Task: estimate the GW (G0W0 from LDA) result for HfPtS4 (P2/m, monoclinic) (+1.6% equibiaxial strain in (001)).
Answer: calculated band gap E_g 1.36 eV

Q: What does PBEsol give for ordered AlP0.75As0.25 (I-42m, tetragonal)?
A: The direction-averaged hole mass m_h (harmonic mean) is 0.316 mₑ, the VRH shear modulus G is 44.12 GPa, the aggregate Young's modulus Y (VRH) is 112.5 GPa, the elastic constant C11 is 122.8 GPa and the elastic constant C12 is 63.29 GPa.

Task: estimate the PBE+D3(BJ) result for AlBNAs (P-6m2) (-0.5% biaxial strain in the (0001) plane).
Answer: strain energy 1.335 meV per atom and avg. in-plane stress (+ = tension) -2.789 GPa

Task: estimate the PBEsol result for Mo3CrN4 (C2/m, monoclinic) (under an applied pressure of 15 GPa).
Answer: longest center-to-vertex distance in the Mo coordination polyhedron 2.133 Å and ΔV/V -3.771 %

Task: estimate the PET-OMAD-S (machine-learned potential) result for NaMo3O9 (P6/mmm, hexagonal).
Answer: volume 13.8 Å³/atom

As measured, unstrained RuAl (Pm-3m) has a volume of 13.39 Å³/atom (diffraction).
Q: What does PET-MAD-S 1.6 (machine-learned potential) give for B2 ruthenium aluminide (+0.75% equibiaxial strain in (111))?
A: The volume is 13.4 Å³/atom.

Task: estimate the MACE-MPA-0 (machine-learned potential) result for CsCl-type cobalt monosilicide (under an applied pressure of 1.5 GPa).
Answer: volume 10.3 Å³/atom

Q: What does r2SCAN give for CaMg2Bi2 (P-3m1) (+1% uniaxial strain along [1-100], other dimensions held)?
A: The strain energy is 0.691 meV per atom and the uniaxial stress σ (positive in tension) is 0.754 GPa.